## SrPbSO6 in P312
r2SCAN results
cell volume per atom: 13.4 Å³/atom

## B2 VRu, biaxially strained by +1% in the (110) plane
r2SCAN+D3(BJ)-ATM results
cell volume per atom: 13.4 Å³/atom
expt.: unstrained VRu (Pm-3m): volume = 13.37 Å³/atom (diffraction)

## MgZnSSe in R3m, biaxially strained by +1.5% in the (10-10) plane
LDA results
cell volume per atom: 22.4 Å³/atom

## GaB2N2P in I-4m2
PBEsol results
cell volume per atom: 9.5 Å³/atom

## Mg2Zn3STe4 in R3m
MACE-MPA-0 (machine-learned potential) results
cell volume per atom: 29.5 Å³/atom

## CuCd2GaSe4 in I-42m
HSE06 results
cell volume per atom: 25.5 Å³/atom

## germanium(IV) oxide (GeO2) in I-4m2
HSE06 results
cell volume per atom: 17.6 Å³/atom
expt.: GeO2 (P42/mnm): volume = 9.26 Å³/atom (diffraction)

## Sc2RuPt in P4/mmm
SOGGA results
cell volume per atom: 16.4 Å³/atom

## vanadium diphosphide (VP2) in C2/m
LDA results
cell volume per atom: 13.1 Å³/atom

## Sr2NiAuP2 in P-6m2
PBEsol results
cell volume per atom: 21.1 Å³/atom

## PdNi2Ge4 in R-3m, biaxially strained by +4.5% in the (0001) plane
PET-OMat-S (machine-learned potential) results
cell volume per atom: 16.6 Å³/atom

## caesium peroxide (CsO) in Cmce, [010] axis strained uniaxially by +1.5%
PBEsol results
cell volume per atom: 25.4 Å³/atom
expt.: unstrained CsO (Immm): volume = 26.11 Å³/atom (diffraction)

## KAuO2 in Cmcm
r2SCAN results
cell volume per atom: 19.1 Å³/atom
expt.: KAuO2 (Pmmm): volume = 15.75 Å³/atom (diffraction)

## AgSnCl3 in P1
SevenNet-l3i5+D3(BJ) (machine-learned potential) results
cell volume per atom: 30.5 Å³/atom

## K2MgH3F in Immm, under 3 GPa pressure
r2SCAN+D4 results
cell volume per atom: 14.1 Å³/atom

## manganese monophosphide (MnP) in Cmcm
r2SCAN results
cell volume per atom: 11.3 Å³/atom
expt.: MnP (Pnma): volume = 12.34 Å³/atom (diffraction)

## CaAgRhH6 in F-43m, +1.5% uniaxial strain along [001]
PBEsol results
cell volume per atom: 9.2 Å³/atom

## CaRu2Ge2 in I4/mmm
PBEsol results
cell volume per atom: 17.7 Å³/atom

## K2LiSb in R3m
HSEsol results
cell volume per atom: 32.8 Å³/atom

## Mg2SnGeO6 in R3
PET-OMAD-S (machine-learned potential) results
cell volume per atom: 10.5 Å³/atom

## Sr2Zn3Ge in Pmm2
HSE06 results
cell volume per atom: 25.7 Å³/atom

## CsSnF2Br in Cm, -1.5% uniaxial strain along [010]
PBEsol+D3(BJ) results
cell volume per atom: 26.9 Å³/atom

## Y3Pd2Al in P4/mmm
PBEsol results
cell volume per atom: 21.5 Å³/atom

## CIN in R3m
LDA results
cell volume per atom: 22.5 Å³/atom

## Y4RuAg3 in P4/mmm
r2SCAN+rVV10 results
cell volume per atom: 22.4 Å³/atom

## LaAl2Si2 in P-3m1
rMS-RPBEl results
cell volume per atom: 21.9 Å³/atom

## Li2ClBr in P-4m2, at 2 GPa
SevenNet-0 (machine-learned potential) results
cell volume per atom: 21.5 Å³/atom

## HfTiTe6 in Pm
rVV10 results
cell volume per atom: 29.3 Å³/atom

## RhNiMgIn in Pmmm
HSE06 results
cell volume per atom: 15.0 Å³/atom

## NaLiClBr in Pmm2
r2SCAN+rVV10 results
cell volume per atom: 26.5 Å³/atom

## Cu2TeI5Br in P1
vdW-DF2 results
cell volume per atom: 39.0 Å³/atom

## BaCa2PSb in P4mm
PET-OMAD-S+D3(BJ) (machine-learned potential) results
cell volume per atom: 35.3 Å³/atom